| crystal | symmetry | experiment | theory | result |
|---|---|---|---|---|
| Ca₂Ni₂Zn₃ | C2/m | - | r2SCAN meta-GGA | electrons per atom (filled shells, Ni 3d) 9.1; band centre from the Fermi level (filled shells, Ni 3d) -1.61 eV; electrons per atom (filled shells, Zn 3d) 10; band centre from the Fermi level (filled shells, Zn 3d) -7.31 eV |
| ZnP2 | Pna21 | ZnP2 (P21/c): hole mass = 4.27 m_e (along a, exciton reflectivity and transmission spectra) | r2SCAN meta-GGA | electron density of states mass 1.4 m_e; effective density of conduction states at 300 K 4e+19 per cm³; distance to the next conduction band 0.00 eV; hole mass 0.53 m_e; hole density of states mass 1.4 m_e; effective density of valence states at 300 K 4e+19 per cm³ |
| Ti2Co2Sn | Cmmm | - | r2SCAN meta-GGA | states at Fermi level with spin-orbit coupling 0.59 per eV per atom |
| Y₃BiS₂ | P3̄m1 | - | r2SCAN meta-GGA | unscreened plasma energy of free electrons 3.12 eV; least unscreened plasma energy over polarisations 2.17 eV; lowest plasmon 16.40 eV; plasmonic quality −ε1/ε2 at 633 nm 0.71; sunlight absorbed by an opaque piece 48 %; daylight through a 10 nm film 58 % |
| Sr₂Pd₄InSn₃ | P4̄m2 | - | r2SCAN meta-GGA | field gradient Vzz (Sr) 1.01 ×10²¹ V/m²; field gradient's asymmetry (Sr) 0.22; quadrupole coupling size (Sr) 7.46 MHz; highest NQR line (Sr) 1.24 MHz; field gradient Vzz (In) -2.59 ×10²¹ V/m²; field gradient's asymmetry (In) 0.00 |
| Ta₂WFe | P4/mmm | - | r2SCAN meta-GGA | magnetic moment 0.26 μB/atom |
| Au₅Zn₄ | Immm | - | r2SCAN meta-GGA | reflectance (450 nm) 61 %; reflectance (550 nm) 75 %; reflectance (633 nm) 82 %; reflectance (650 nm) 83 % |
| Y5Ru2Pt | I4/mcm | - | r2SCAN meta-GGA | net spin moment (with spin-orbit coupling) 0.34 μB per formula unit |
| Ba₂Ag₄In₃Sn | P4̄m2 | - | r2SCAN meta-GGA | volume 27.0 Å³/atom |
| C₁₅H₁₁ClO₂ | P1̄ | - | r²SCAN+rVV10 | elastic constant (C11) 23.4 GPa; elastic constant (C12) 7.8 GPa; elastic constant (C13) 8.2 GPa; elastic constant (C22) 17.3 GPa; elastic constant (C23) 8.4 GPa; elastic constant (C33) 60.0 GPa |
| HoMn12 | I-4m2 | - | r2SCAN meta-GGA | mean Bader charge (Ho) 1.54 e; mean Bader charge (Mn) -0.13 e |
| V₂RhPd₂Pt | Pmc2₁ | - | r2SCAN meta-GGA | electrons per atom (filled shells, Pt 5d) 8.9; band centre from the Fermi level (filled shells, Pt 5d) -4.02 eV |